Task: estimate the EAM (force field) result for Nb [Im-3m] (at 8 GPa).
Answer: volume 17 Å³/atom
Experiment gives Nb (Im-3m) at ambient pressure a volume of 18.56 Å³/atom (diffraction).